DFT results

Task: estimate the BLYP result for t-ZrO2 (pressure: 8 GPa).
Answer: lowest optical phonon at the zone centre (negative if imaginary) 100.5 cm⁻¹

Task: estimate the DFT (PBEsol) result for rock-salt NbC in Fm-3m, No. 225.
Answer: volume 11.0 Å³ per atom
When it is measured, the volume is 11.16 Å³/atom (diffraction).

Task: estimate the MACE-MPA-0 (machine-learned potential) result for cubic LaAlO3 (uniaxial [110] strain of +3%).
Answer: volume 11.3 Å³ per atom
Measurements on unstrained LaAlO3 (Pm-3m) find a volume of 11.11 Å³/atom (diffraction).

Task: estimate the DFT (LDA) result for HfGeO4 in I-4m2, No. 119 (remark: doubtful: it includes the strain energy of another functional's geometry).
Answer: formation energy -2.81 eV per atom

Task: estimate the MACE-MPA-0 (machine-learned potential) result for protoenstatite (MgSiO3).
Answer: formation energy -2.97 eV per atom
In experiments on it, the formation enthalpy is -3086.2 kJ/mol for Mg2Si2O6 (protoenstatite, 298 K).

Task: estimate the CHGNet 0.3.0 (machine-learned potential) result for Cu2ZnSnS4 in I-42m, No. 121 (+0.8% isotropic strain within the (001) plane).
Answer: volume 20.4 Å³ per atom
Experiment gives unstrained Cu2ZnSnS4 (I-4) a volume of 20.02 Å³/atom (293 K, diffraction).

Q: What does DFT (r2SCAN) give for Sr3VRu2O9 in P6_3/mmc, No. 194?
A: The calculated gap between filled and empty bands at the mesh's k-points, which can be wider than the band gap (0 if under 0.1 eV) is 0.00 eV.

Q: What does optB88-vdW give for FeRhPtAl in Pmmm, No. 47 (pressure: 4.5 GPa)?
A: The density of states within about 0.2 eV of the Fermi level is 0.793 states/eV per atom, the mean Fermi velocity is 2.853 10⁵ m/s, the spin polarisation near the Fermi level is -73.02 % and the largest spin moment on one atom is 2.986 μB.